formula  symmetry  case  method  cell volume per atom [Å³ per atom]  experimental value
alpha-Sn  Fd-3m  +2.4% biaxial strain in the (111) plane  PBEsol  36  unstrained Sn (Fd-3m): volume = 34.19 Å³/atom (diffraction)